Simulation summary

Compound & Symmetry & measured & Functional & Modulus of rigidity [GPa] & Elastic modulus [GPa] \\
\hline
MgPd2Sn & Fm-3m, #225 & - & DFT-PBE & 35 & 96 \\
FeB-type titanium monosilicide & Pnma, #62 & Young's modulus = 255 GPa (polycrystal, nanoindentation at 50 mN) & DFT (r2SCAN) & 106 & 259 \\